{"compound": "SrCaVMoO₆", "space_group": "P2₁, no. 4", "system": "wavelength: 633, thickness: 10", "method": "r2SCAN meta-GGA", "difference in %R between polarizations (λ = 633 nm) [points]": 35, "mean absorption cross section per unit volume of a small sphere in water at wavelengths from 400 to 700 nm [μm² per μm³]": 10.0, "mean absorption cross section per unit volume of a small sphere in water at wavelengths from 700 to 1350 nm [μm² per μm³]": 28.4, "average interband ε2 from 800 to 2500 nm": 10.8}
{"compound": "Mg2GaSbTe2", "space_group": "P3m1", "method": "HSE06 hybrid DFT", "calculated Eg [eV]": 1.2}
{"compound": "Sn₂GeO₆", "space_group": "P4₂/mnm, no. 136", "system": "temperature: 300", "method": "r2SCAN meta-GGA", "largest principal value of the r2SCAN BTE lattice thermal conductivity tensor at 300 K [W/m-K]": 31.86, "lattice contribution to the thermal conductivity at 300 K (directional average, single isotope per element, r2SCAN + BTE) [W/m-K]": 29.95, "r2SCAN BTE 4ph share of heat-carrying phonon scattering at T = 300 K [%]": 2.8, "phonon mean free path at 50% cumulative lattice thermal conductivity at 300 K (BTE, r2SCAN) [nm]": 79.8, "BTE-calculated LTC along the a axis at 300 K using r2SCAN [W/m-K]": 26.92, "lattice thermal conductivity along the b axis at 300 K (BTE, r2SCAN) [W/m-K]": 26.92}
{"compound": "CdGe₆Te₇", "space_group": "R3, no. 146", "system": "temperature: 600, bands: hse06, carriers: holes, doping: 19", "method": "perturbation theory (r2SCAN)", "high-frequency dielectric constant used as input to AMSET": 34.5}
{"compound": "CH2BN", "space_group": "Pmm2", "system": "(010) surface", "method": "r2SCAN+rVV10", "γ_surf [J m⁻²]": 0.2}
{"compound": "MnSiN₂ (manganese silicon nitride)", "space_group": "Pna2₁, no. 33", "method": "Boltzmann equation in r2SCAN", "remark": "without scattering by spins", "anisotropy factor κ_lat(max)/κ_lat(min) at T = 300 K from the BTE with the r2SCAN meta-GGA": 1.09, "smallest eigenvalue of the κL tensor at 300 K (r2SCAN-BTE) [W/m-K]": 41.12, "average κL (r2SCAN, 300 K) [W/m-K]": 43.2}
{"compound": "MgNi₃O₇", "space_group": "R-3, no. 148", "system": "temperature: 300", "method": "HSE06 hybrid DFT", "κph at 300 K along the most thermally conductive direction, from the BTE at the HSE06 level [W/m-K]": 61.98, "orientation-averaged phonon thermal conductivity at 300 K excluding phonon-isotope scattering (BTE with the HSE06 hybrid functional) [W/m-K]": 46.02, "relative contribution of four-phonon processes to the scattering of heat-carrying modes at 300 K, from the Boltzmann transport equation with HSE06 [%]": 2.7, "HSE06 BTE mean free path Λ50 at 50% thermal conductivity accumulation at 300 K [nm]": 191.3, "lattice thermal conductivity along the a axis at 300 K from the Boltzmann transport equation with HSE06 [W/m-K]": 61.98, "lattice thermal conductivity along the b axis at 300 K from the Boltzmann transport equation with HSE06 [W/m-K]": 61.98}
{"compound": "Ga₂CN", "space_group": "P-4m2, no. 115", "system": "(100) surface plane", "method": "r2SCAN meta-GGA", "electron work function [eV]": 4.7}
{"compound": "Ga2GeTe", "space_group": "I-42d", "method": "HSE06 hybrid DFT", "calculated Eg [eV]": 1.1}
{"compound": "Zr₂HgZn₂", "space_group": "P4/mbm, no. 127", "method": "r2SCAN meta-GGA", "net magnetic moment μ [μB/atom]": 0.0}
{"compound": "LiSrBi", "space_group": "Pnma", "method": "optB88-vdW", "net magnetic moment μ [μB/atom]": 0.0}
{"compound": "Tl₂PbTeCl₂", "space_group": "I4/mmm, no. 139", "method": "HSE06 hybrid DFT", "assured DOS mass md* for electrons from HSE06 [m_0]": 0.52, "minimum direct CB1–CB2 splitting near the CBM (HSE06, up to 5 eV) [eV]": 0.63}
{"compound": "Cu₃ZnRe₆AsTe₃S₇", "space_group": "R3c, no. 161", "method": "r2SCAN meta-GGA", "E_f [eV/atom]": -0.4}
{"compound": "Lu₄Pt₃P₄", "space_group": "P-43m, no. 215", "method": "r2SCAN+rVV10", "volume per atom [Å^3/atom]": 20}
{"compound": "P₂Te₂S", "space_group": "R-3m, no. 166", "system": "(11-26) surface plane", "method": "r2SCAN+rVV10", "remark": "perhaps lowered by a distortion", "γ_surf [J m⁻²]": 0.2}
{"compound": "LiSnMoF6", "space_group": "P-31c", "method": "r2SCAN+U", "calculated Eg [eV]": 3.6}
{"compound": "YB2C2", "space_group": "I4/mcm", "system": "(114) surface", "method": "r2SCAN meta-GGA", "γ_surf [J m⁻²]": 1.8}
{"compound": "PbZnTe₂", "space_group": "R3m, no. 160", "system": "temperature: 600, bands: hse06, carriers: holes, doping: 19", "method": "AMSET without the carriers' screening of phonons (r2SCAN's bands fitted to HSE06's, with spin-orbit coupling)", "AMSET hole drift mobility at T = 600 K [cm2/V·s]": 20, "μh (AMSET, 600 K, second-best axis) [cm2/V·s]": 18, "Fröhlich scattering fraction for holes in the impurity-free crystal at 600 K [%]": 93, "1/τ_POP (holes, pure crystal, 600 K) [per ps]": 159.6, "hole mobility at p = 10¹⁹ cm⁻³ and 600 K (AMSET) [cm2/V·s]": 19, "AMSET electrical conductivity at 600 K for a hole concentration of 10¹⁹ cm⁻³ [S/cm]": 30}
{"compound": "TbSb (terbium antimonide)", "space_group": "Fm-3m, no. 225", "method": "r2SCAN+rVV10", "volume per atom [Å^3/atom]": 30, "observed": "volume 29.52 Å³/atom (diffraction)"}
{"compound": "Sr₂Br₃F₁₃", "space_group": "P-1, no. 2", "method": "PBE0", "calculated minimum direct energy gap [eV]": 6.12, "calculated energy gap including spin-orbit interaction [eV]": 6.10, "theoretical density [g cm⁻³]": 3.07, "decomposition energy ΔEd (compound minus competing phases) [meV atom⁻¹]": 23}
{"compound": "NO2F", "space_group": "Aea2", "method": "r2SCAN+rVV10", "net magnetic moment μ [μB/atom]": 0.0}
{"compound": "FeSbO₄ (iron antimonate)", "space_group": "Cmmm, no. 65", "method": "r2SCAN+U, from the elastic constants", "longitudinal elastic wave velocity of the polycrystalline aggregate [km s⁻¹]": 7.53, "vt (polycrystal) [km s⁻¹]": 4.14, "elastic Debye temperature [K]": 601}
{"compound": "ordered K₁.₅Na₀.₅BeF₄", "space_group": "P-3m1, no. 164", "method": "r2SCAN meta-GGA", "electronic part of the relative permittivity (εel)": 1.89, "minimum optical vibrational frequency [cm⁻¹]": -11, "maximum phonon frequency ω_max at Γ (with NAC) [cm⁻¹]": 983}
{"compound": "In2GaAlSiTe4", "space_group": "P1", "system": "temperature: 600, bands: hse06, carriers: holes, doping: 19", "method": "strained cells' levels (r2SCAN, without spin-orbit coupling)", "hole deformation potential Ξh [eV]": 1.9}